Computed values

Crystal  Symmetry  System  Theory  Atomic volume [Å³/atom]  observed
Zr3NiO  Cmcm  (001) plane strained biaxially by -1%  vdW-DF2  17  -
ordered Mg0.2Cd0.2Zn0.6S  R3m  -  SevenNet-0 (machine-learned potential)  22  -
ZrTi2Ni3Si3  P3m1  +3% biaxial strain in the (0001) plane  r²SCAN  15  -
ordered In0.8Ga0.2P0.6Sb0.4  R3m  8 GPa  HSE  25  -
Sr3Ca3Pt3Ag2Au  C2  (100) plane strained biaxially by -1.2%  r²SCAN  26  -
LaPbSbO6  P312  -  MACE-MPA-0+D3(BJ) (machine-learned potential)  15  -
stannite-type Cu2ZnGeSe4  -  -  HSE  22  volume = 21.73 Å³/atom (diffraction)
ordered Hf0.75Zr0.25C  P4/mmm  -  GGA-PBEsol  12  -